{"formula": "AuCu₂", "sg": "I4/mmm, tetragonal", "case": "under uniaxial strain of +1% in the [110] direction, other dimensions fixed", "xc": "WC", "average DOS within approximately ±0.2 eV of the Fermi level [states/eV per atom]": 0.303, "Fermi-surface average of vF [10⁵ m/s]": 10.25}
{"formula": "antiperovskite Ca3SnO", "sg": "Pm-3m", "experimental value": "a = 4.834 Å (antiperovskite)", "xc": "DFT-r2SCAN", "ρ_calc [g/cm3]": 3.764, "mean nearest-neighbor separation [Å]": 2.613, "lattice constant a [Å]": 4.827, "average distance from the Sn site to its 12 nearest neighbors [Å]": 3.413}
{"formula": "K₂SbNbO₆", "sg": "P4/mmm, tetragonal", "case": "at 10 GPa", "xc": "PET-MAD-S 1.6 (machine-learned potential)", "average volume per atom [Å³ per atom]": 12.0}
{"formula": "SnSi₅", "sg": "Amm2, orthorhombic", "xc": "DFT-PBE", "ρ_calc [g/cm3]": 3.170, "mean nearest-neighbor separation [Å]": 2.398, "lattice constant a [Å]": 6.559, "b-axis lattice constant [Å]": 3.977, "cell parameter along the c axis [Å]": 20.82, "average distance from the Sn site to its 4 nearest neighbors [Å]": 2.622}
{"formula": "ordered Hg₀.₁₂₅Zn₀.₈₇₅Se₀.₁₂₅Te₀.₈₇₅", "sg": "Pm, monoclinic", "xc": "DFT-PBE", "formation enthalpy [eV per atom]": -0.43}
{"formula": "CsBSe₃", "sg": "P2₁/c, monoclinic", "case": "-3% [010] uniaxial strain", "xc": "DFT-PBEsol", "longest center-to-vertex distance in the Cs coordination polyhedron [Å]": 4.030, "average transverse strain [%]": 1.053}
{"formula": "Sb2RuAlO6", "sg": "C2/m", "xc": "PET-OMat-S (machine-learned potential)", "lowest ω_opt(Γ) (< 0 if imaginary) [1/cm]": -322.7}
{"formula": "zinc-blende ZrC", "sg": "F-43m, cubic", "xc": "DFT (LDA)", "calculated smallest valence-to-conduction band gap at the same k-point [eV]": 0.521}
{"formula": "Zn₂InSc₃O₈", "sg": "R-3m, rhombohedral", "xc": "MACE-MPA-0 (machine-learned potential)", "GH [GPa]": 64.08, "Hill Young's modulus EH [GPa]": 168.2, "C11 [GPa]": 251.6, "C12 [GPa]": 109.5, "C13 [GPa]": 95.03, "C33 [GPa]": 243.9}
{"formula": "ordered In₀.₅Al₀.₅P₀.₅Sb₀.₅", "sg": "Pmm2, orthorhombic", "case": "-0.75% (010) biaxial strain", "xc": "GLLB-SC", "calculated Eg [eV]": 0.57}
{"formula": "Ta₃Cr₃C₄", "sg": "P3m1, trigonal", "xc": "DFT-PBE", "ρ_calc [g/cm3]": 11.00, "mean nearest-neighbor separation [Å]": 2.097, "lattice constant a [Å]": 3.056, "cell parameter along the c axis [Å]": 27.87, "avg. 1NN shell distance (Cr site) [Å]": 2.069}
{"formula": "ordered SrHf₀.₅Ti₀.₅O₃", "sg": "Pmm2, orthorhombic", "xc": "DFT-PBEsol", "average electron effective mass [m₀]": 1.69}
{"formula": "MnFePt₆", "sg": "Fm-3m, cubic", "case": "in the MnFeNi₆ lattice", "xc": "DFT-PBE", "spin polarization P close to the Fermi level [%]": -5.35, "GH [GPa]": 263.7, "Hill Young's modulus EH [GPa]": 711.8, "C11 [GPa]": 1007, "C12 [GPa]": 679.6, "C44 [GPa]": 363.4}
{"formula": "InAlO3", "sg": "R-3c", "xc": "r2SCAN+D4", "directionally averaged hole effective mass (harmonic mean) [m₀]": 6.055}
{"formula": "ordered Sn₀.₃₁₂₅Ge₀.₀₆₂₅Si₀.₆₂₅", "sg": "P2, monoclinic", "case": "+2% (100) biaxial strain", "xc": "GFN1-xTB (tight binding)", "energy difference ΔE with respect to the unstrained lattice [meV atom⁻¹]": 5.430, "average in-plane normal stress (+ tensile, − compressive) [GPa]": 1.737}
{"formula": "ScYO₃", "sg": "P3m1, trigonal", "xc": "SevenNet-l3i5 (machine-learned potential)", "average volume per atom [Å³ per atom]": 12.7}
{"formula": "Mg4SSeTe2", "sg": "P3m1", "xc": "PET-OMat-S (machine-learned potential)", "lowest ω_opt(Γ) (< 0 if imaginary) [1/cm]": 31.29}
{"formula": "NbWN₂Cl₂", "sg": "Cm, monoclinic", "case": "+2.4% (100) biaxial strain", "xc": "PBE+D3(BJ)", "average DOS within approximately ±0.2 eV of the Fermi level [states/eV per atom]": 0.288, "energy difference ΔE with respect to the unstrained lattice [meV atom⁻¹]": 19.01, "average in-plane normal stress (+ tensile, − compressive) [GPa]": 8.225}
{"formula": "NiAs-type MoN", "case": "+1.5% [1-100] uniaxial strain", "experimental value": "unstrained MoN (hexagonal): density 9.2 g/cm³ (298 K)", "xc": "DFT-PBEsol", "lattice constant a [Å]": 2.857, "cell parameter along the c axis [Å]": 5.617, "ρ_calc [g/cm3]": 9.285, "mean nearest-neighbor separation [Å]": 2.159, "minimum first-shell distance around Mo [Å]": 2.159, "longest center-to-vertex distance in the Mo coordination polyhedron [Å]": 2.163}
{"formula": "greenockite (CdS)", "experimental value": "volume 25.12 Å³/atom (diffraction)", "xc": "DFT-r2SCAN", "average volume per atom [Å³ per atom]": 25.5}
{"formula": "Sr2FeO3F", "sg": "P4/nmm", "case": "-0.5% biaxial strain in the (001) plane", "xc": "DFT-PBE", "largest on-site spin moment [μB]": 3.483, "average in-plane normal stress (+ tensile, − compressive) [GPa]": -0.953}
{"formula": "ordered HgS₀.₆Se₀.₄", "sg": "R3m, rhombohedral", "case": "+1% (0001) biaxial strain", "xc": "DFT-PBEsol", "lattice constant a [Å]": 4.272, "cell parameter along the c axis [Å]": 51.44, "ρ_calc [g/cm3]": 7.703, "mean nearest-neighbor separation [Å]": 2.587, "minimum first-shell distance around Se [Å]": 2.639, "longest center-to-vertex distance in the Se coordination polyhedron [Å]": 2.669}
{"formula": "Sc₅AlN₆", "sg": "C2/m, monoclinic", "case": "+1% (001) biaxial strain", "xc": "DFT-PBE", "energy difference ΔE with respect to the unstrained lattice [meV atom⁻¹]": 2.983, "average in-plane normal stress (+ tensile, − compressive) [GPa]": 4.588}
{"formula": "ordered W₀.₅Mo₀.₅Se₁.₇₅Te₀.₂₅", "sg": "Pm, monoclinic", "xc": "PET-OMAD-S+D3(BJ) (machine-learned potential)", "average volume per atom [Å³ per atom]": 19.3}
{"formula": "fcc Cu", "experimental value": "a = 3.61 Å (cubic), density 8960 kg/m³ (at STP)", "xc": "DFT-PBEsol", "lattice constant a [Å]": 3.557, "ρ_calc [g/cm3]": 9.377, "mean nearest-neighbor separation [Å]": 2.515}
{"formula": "ordered Si₀.₁Ge₀.₉", "sg": "R3m, rhombohedral", "xc": "SevenNet-0 (machine-learned potential)", "average volume per atom [Å³ per atom]": 23.3}
{"formula": "GaAlO₃", "sg": "R3c, rhombohedral", "xc": "MACE-MPA-0 (machine-learned potential)", "total energy with respect to the R32-ordered phase [meV atom⁻¹]": -3.314}
{"formula": "PbGe₂Se₃", "sg": "P-3m1, trigonal", "case": "in the PbSn₂Se₃ lattice", "xc": "DFT-HSE06", "calculated Eg [eV]": 0.86}
{"formula": "CaMgCrO₄", "sg": "Fmm2, orthorhombic", "xc": "DFT-PBEsol", "remark": "not the ground state", "formation enthalpy [eV per atom]": -2.38}
{"formula": "kagome LuMn₆Sn₆", "sg": "P6/mmm, hexagonal", "case": "ferromagnetic (10-11) planes stacked antiferromagnetically", "xc": "DFT-PBEsol", "magnetic moment [Bohr magnetons per atom]": 0.00}
{"formula": "Zn5Se2Te3", "sg": "Cm", "xc": "DFT-r2SCAN", "average volume per atom [Å³ per atom]": 26.1}
{"formula": "W₆PtAg", "sg": "Pm-3, cubic", "xc": "DFT-PBE", "remark": "doubtful: it includes the strain energy of another functional's geometry", "formation enthalpy [eV per atom]": 0.30}